Computed values

YZnFeO6 (space group P312) / GGA-PBEsol / mean atomic volume: 11.4 Å³/atom
AlPtPd2 (space group C2/m) / GGA-PBEsol / mean atomic volume: 14.3 Å³/atom
SrCaInN (space group Cmcm) / GGA-PBEsol / mean atomic volume: 23.6 Å³/atom
LuPb2 (space group I4/mmm) / GGA-PBEsol / mean atomic volume: 27.2 Å³/atom [measured: volume 30.03 Å³/atom (diffraction)]